Computed values

In experiments on ZnS (P63mc), the volume is 19.81 Å³/atom (diffraction). At the DFT-r2SCAN level, wurtzite ZnS shows an atomic volume of 19.6 Å³/atom.

At the DFT-r2SCAN level, ZrBe4Al8 (space group I4/mmm, #139) shows a net magnetic moment μ of 0.00 μ_B/atom.

According to DD-r²SCANH, LiBO2 (space group I-42d) has a DD-r2SCANH minimum direct gap minus fundamental gap of 0.03 eV.

According to DFT-r2SCAN, RhPtGe (space group Pnma, #62) has an atomic volume of 14.6 Å³/atom.

According to optB86b-vdW, BiTaBr6 (space group P-6m2) has a formation energy from the elements of -0.53 eV atom⁻¹.

At the DFT-r2SCAN level, TiPt2Zn (space group Fm-3m, #225) shows a formation energy from the elements of -0.82 eV atom⁻¹.

According to DFT-r2SCAN, TbTh2Al6 (space group P6/mmm, #191) has an atomic volume of 23.1 Å³/atom.

According to r²SCAN+rVV10, the (101) surface plane of ε-TiH2 (space group I4/mmm, #139) has a surface energy per unit area of 1.59 J/m².

At the DFT-r2SCAN level, YBiF6 (space group Pmn21, #31) shows an atomic volume of 13.2 Å³/atom.

According to DFT-r2SCAN, Cu2ZnSiO4 (space group C2/c, #15) has a net magnetic moment μ of 0.00 μ_B/atom.

According to VASP (PBE+U), the Ag(100)/NiO/MgO heterostructure under 0.3% compressive strain has a work function Φ of 2.83 eV, an E_ord of 49.6 meV and a work of separation of 0.448 J/m².

At the DFT-PBE level, La2ThN3 (space group I4/mmm) shows an atomic volume of 18.2 Å³/atom.

At the PBE barriers and bonds in kinetic Monte Carlo level, Rh(100) homoepitaxy at 620 K and a deposition rate of 0.1 ML/s shows a log10 of the island density in cm⁻² of 12.25 and a share of the seed surface remaining bare after 1 ML of growth of 9.41 %.

Experimentally, CaSe (Fm-3m) has a density of 3.8 g/cm³ and a cohesive energy of 185 kcal/mol. At the DFT-r2SCAN level, rocksalt CaSe (space group Fm-3m, #225) shows a density of 3.78 g/cc, a formation energy ΔE_cp relative to the most competing phases of -388 meV/atom and an E_coh per atom of 4.63 eV atom⁻¹.

According to r²SCAN+rVV10, the (0001) surface plane of LiCe3N3Te2 (space group R3m, #160) has a surface energy per unit area of 0.38 J/m².

According to DFT-PBE, the (111) surface plane of CaYPd2 (space group Fm-3m, #225) has a surface energy per unit area of 0.94 J/m².